Calculated properties

DFT-PBEsol run on Cr2WNi9 (P-3m1, #164) finished: net magnetic moment = 0.5 μB per atom
DFT (r2SCAN) run on HfTiRuPtSb2 (Cc, #9), +2.4% uniaxial strain parallel to [010] finished: calculated smallest direct gap = 1.101 eV
HISS run on HfAu2Zn (P4/mmm) finished: density of states within about 0.2 eV of the Fermi level = 0.465 states/eV per atom, mean Fermi velocity = 7.077 10⁵ m/s
vdW-DF run on B2 cesium iodide, 0.5 GPa finished: calculated smallest direct gap = 4.122 eV [expt.: CsI (Pm-3m) at ambient pressure: band gap = 6.4 eV (host lattice of activated phosphor)]
SevenNet-0 (machine-learned potential) run on MgPd2Ga (P4/mmm, #123) finished: elastic constant C44 = 43.10 GPa, Poisson's ratio (Hill average) = 0.409
rev-vdW-DF2 run on In3BN2P2 (P-4m2, #115) finished: lowest optical phonon at the zone centre (negative if imaginary) = 74.58 cm⁻¹
PET-MAD-S 1.6 (machine-learned potential) run on ordered In0.8Al0.2As0.2Sb0.8 (R3m, #160) finished: shear modulus (Hill average) = 22.87 GPa, Young's modulus (Hill average) = 58.99 GPa, elastic constant C11 = 78.67 GPa, elastic constant C12 = 30.29 GPa, elastic constant C13 = 27.81 GPa, elastic constant C33 = 92.39 GPa
B3LYP run on magnesium metaborate (Cccm, #66) finished: calculated smallest direct gap = 7.800 eV
DFT-PBEsol run on TiTaW4 (Cmmm, #65) finished: volume = 16 Å³ per atom
SevenNet-0 (machine-learned potential) run on Zr4O2SbS (P-6m2, #187) (remark: without LO-TO splitting) finished: highest zone-center phonon frequency = 336 cm⁻¹
PET-OMat-S (machine-learned potential) run on CaAgIn5 (P4/mmm, #123) finished: bulk modulus = 37 GPa
TPSS run on Ga3Al2N5 (I-4m2), at 6 GPa finished: calculated smallest direct gap = 2.615 eV [expt.: Al0.4Ga0.6N (alloy, wurtzite, P63mc): band gap = 4.22 eV (film, 295 K, optical transmission)]
DFT-PBEsol run on TiTa2W3 (P2/m, #10) finished: lowest optical phonon at the zone centre (negative if imaginary) = 92.13 cm⁻¹, electron-phonon coupling constant λ = 0.499, electrons' mean free path at 300 K = 6.171 nm
DFT (LDA) run on Ca4In (I4/m) finished: shear modulus (Hill average) = 9.61 GPa, Young's modulus (Hill average) = 25.44 GPa, elastic constant C11 = 33.09 GPa, elastic constant C12 = 18.40 GPa, elastic constant C13 = 17.98 GPa, elastic constant C33 = 42.49 GPa
DFT (LDA) run on Zr3Al (P6_3/mmc, #194) finished: formation energy = -0.3 eV per atom
hybrid DFT (HSE06) run on CdB2TiO6 (R-3, #148) finished: elastic constant C13 = 94.66 GPa, elastic constant C33 = 166.7 GPa, elastic constant C44 = 45.61 GPa, Poisson's ratio (Hill average) = 0.305, longitudinal speed of sound in a polycrystal = 7.269 km/s, transverse speed of sound in a polycrystal = 3.850 km/s
MACE-MPA-0 (machine-learned potential) run on ScPd2Zn3 (P4mm, #99) finished: elastic constant C44 = 41.50 GPa, Poisson's ratio (Hill average) = 0.370
PET-MAD-S 1.6 (machine-learned potential) run on TiTaRuAl (Pmmm, #47) (remark: doubtful: it relaxed to a cell whose proportions differ from the given one's by over 8%) finished: lowest optical phonon at the zone centre (negative if imaginary) = 129.9 cm⁻¹
BLYP run on Hf3VN4 (Pmmm, #47) finished: net magnetic moment = 0.0 μB per atom
DFT-PBEsol run on AuPbTeF (P4/nmm, #129), 6 GPa finished: lowest optical phonon at the zone centre (negative if imaginary) = 17.82 cm⁻¹
DFT-PBEsol run on Pb3MgSnTe5 (R3m, #160) finished: formation energy = -0.4 eV per atom
DFT-PBEsol run on RuCuAl6 (Fm-3m, #225) finished: lowest optical phonon at the zone centre (negative if imaginary) = 101.9 cm⁻¹, electron-phonon coupling constant λ = 0.739, electrons' mean free path at 300 K = 5.262 nm
WC run on Ge3Al5 (Cmmm, #65) (remark: doubtful) finished: density of states within about 0.2 eV of the Fermi level = 0.404 states/eV per atom
DFT (r2SCAN) run on TiAu2 (I4/mmm), +1.6% uniaxial strain along [100] finished: net magnetic moment = 0.2 μB per atom